Calculated properties

Cs2MnF2Br4 (I4/mmm, no. 139) by DD-RSH-CAM => largest spin moment on one atom 3.712 μB
CuSO4 (I-4) by hybrid DFT (HSE06) => largest spin moment on one atom 0.782 μB [experiment: CuSO4 (Pnma): ordered moment 1 μB (for Cu, roughly, by neutron diffraction)]
PrSeCl (P4/nmm) by TASK => largest spin moment on one atom 1.931 μB
BaFeCoP2O8 (R3, no. 146) by DFT (PBEsol) => largest spin moment on one atom 3.671 μB
ilmenite-type CoTiO3 by DFT (PBEsol) (remark: not the ground state) => largest spin moment on one atom 2.410 μB [experiment: ordered moment 3.08 μB (ilmenite, for Co, 1.5 K, neutron powder diffraction)]
MnNF (Pmn21, no. 31) by DFT (r2SCAN) => largest spin moment on one atom 2.538 μB
Mn2NbVO8 (P2/m, no. 10) by hybrid DFT (HSE06) => largest spin moment on one atom 3.242 μB
Mn2S3 (R-3c, no. 167), ε_biax = -1% in the (0001) plane by hybrid DFT (HSE06) => largest spin moment on one atom 3.444 μB
Cr3NbHf2N6 (P3m1, no. 156), under 2.5 GPa pressure by HSEsol => largest spin moment on one atom 2.683 μB
EuFCl (P4/nmm, no. 129), +2% uniaxial deformation along [001] by TASK => largest spin moment on one atom 6.630 μB
MgVO3 (Cmcm, no. 63), ε_biax = +1.6% in the (100) plane by CAM-B3LYP => largest spin moment on one atom 1.009 μB
CaMnO2 (P4/mmm), spins 90° spiral by hybrid DFT (HSE06) => largest spin moment on one atom 3.427 μB
LaCrH6 (R-3m, no. 166) by WC (remark: not the ground state) => largest spin moment on one atom 2.506 μB
ErSeBr (Pmmn, no. 59), in the unit cell of ErSeI by rVV10 => largest spin moment on one atom 2.780 μB
AgFeClBr3 (P1, no. 1) by DFT (PBEsol) => largest spin moment on one atom 3.612 μB
Fe3N (P6322, no. 182), FM configuration by PBEsol+SOC => largest spin moment on one atom 1.932 μB, largest orbital moment on one atom, in size 0.038 μB [experiment: Fe3N (P6322): ordered moment 2.2 μB (powder, for Fe, 4.2 K, time-of-flight neutron diffraction)]